Q: What does r2SCAN meta-GGA give for Sr2PdTl3 (Cm)?
A: The magnetic moment is 0.0 μ_B/atom.

Q: What does r²SCAN+rVV10 give for Ca2WO5 (Pnma)?
A: The magnetic moment is 0.0 μ_B/atom.

Q: What does r²SCAN+D4 give for Zr5As2Te4 (R-3m)?
A: The magnetic moment is 0.0 μ_B/atom.

Q: What does r2SCAN meta-GGA give for C11b Ti2Pd?
A: The magnetic moment is 0.0 μ_B/atom.

Task: estimate the r2SCAN meta-GGA result for Ba3Ti3O8 (C2/m) (remark: the magnetic order is undecided).
Answer: magnetic moment 0.1 μ_B/atom

Q: What does r2SCAN meta-GGA give for V6NiSi (Pm-3)?
A: The magnetic moment is 0.3 μ_B/atom.

Task: estimate the r2SCAN meta-GGA result for Ti3Mn (Fm-3m).
Answer: magnetic moment 0.3 μ_B/atom

Task: estimate the r²SCAN+rVV10 result for Au7Zn (C2/m).
Answer: magnetic moment 0.0 μ_B/atom

Q: What does r²SCAN+rVV10 give for Hg2CdS3 (Cc)?
A: The magnetic moment is 0.0 μ_B/atom.

Q: What does r2SCAN meta-GGA give for SbO(AsO4) (P2_12_12_1)?
A: The magnetic moment is 0.0 μ_B/atom.

Q: What does r2SCAN meta-GGA give for Mn2CoGa (Imm2) (remark: the magnetic order is undecided)?
A: The magnetic moment is 0.0 μ_B/atom.
Measurements on Mn2CoGa (F-43m) find a saturation moment per atom of 0.5125 μB (polycrystal, 5 K, SQUID VSM magnetisation).

Q: What does r²SCAN+U give for Ca8La8Co7RhNb8O48 (P1)?
A: The magnetic moment is 0.0 μ_B/atom.

Q: What does r2SCAN meta-GGA give for ScPtCu2 (Pmmn)?
A: The magnetic moment is 0.0 μ_B/atom.

Q: What does r2SCAN meta-GGA give for CeZrSb (I4/mmm)?
A: The magnetic moment is 0.0 μ_B/atom.

Q: What does r2SCAN meta-GGA give for Hg2Cd2ZnSe5 (C2)?
A: The magnetic moment is 0.0 μ_B/atom.

Task: estimate the HSE06 hybrid DFT result for Lu(SeO3)Cl (Pnma).
Answer: magnetic moment 0.0 μ_B/atom

Q: What does r²SCAN+U give for Cs2CaV2O7 (P2_1/c)?
A: The magnetic moment is 0.0 μ_B/atom.

Task: estimate the r2SCAN meta-GGA result for Fe4Pt5Zn (P4/mmm).
Answer: magnetic moment 1.4 μ_B/atom

Q: What does r2SCAN meta-GGA give for Y5Ni6 (Cmmm)?
A: The magnetic moment is 0.0 μ_B/atom.

Task: estimate the r2SCAN meta-GGA result for BaAgTl3 (I4mm).
Answer: magnetic moment 0.0 μ_B/atom

Task: estimate the r²SCAN+rVV10 result for Cu2BeGeTe4 (I-42m).
Answer: magnetic moment 0.0 μ_B/atom

Q: What does r²SCAN+U give for Sr16RhV7O32 (P4/mmm)?
A: The magnetic moment is 0.0 μ_B/atom.

Q: What does r2SCAN meta-GGA give for NaLi2In6 (Immm)?
A: The magnetic moment is 0.0 μ_B/atom.

Task: estimate the HSEsol result for Cs16Ag8Sc7InBr48 (Fm-3m).
Answer: magnetic moment 0.0 μ_B/atom

Q: What does r2SCAN meta-GGA give for TmBiO3 (Ibca) (remark: 4f moments left out)?
A: The magnetic moment is 0.0 μ_B/atom.

Q: What does r²SCAN+rVV10 give for Cu2B2SeS3 (C2)?
A: The magnetic moment is 0.0 μ_B/atom.

Q: What does r²SCAN+rVV10 give for α-sodium metavanadate (C2/c)?
A: The magnetic moment is 0.0 μ_B/atom.

Q: What does r2SCAN meta-GGA give for TmTa2Fe9 (R-3m) (remark: 4f moments left out)?
A: The magnetic moment is 1.5 μ_B/atom.

Task: estimate the HSE06 hybrid DFT result for LiMg2AlSe4 (I-42m).
Answer: magnetic moment 0.0 μ_B/atom

Q: What does r2SCAN meta-GGA give for LiRh31 (Pm-3m)?
A: The magnetic moment is 0.0 μ_B/atom.

Q: What does r2SCAN meta-GGA give for Sr6Co4O13 (Cmmm)?
A: The magnetic moment is 0.0 μ_B/atom.

Q: What does r²SCAN+rVV10 give for niobium phosphide (I4_1md)?
A: The magnetic moment is 0.0 μ_B/atom.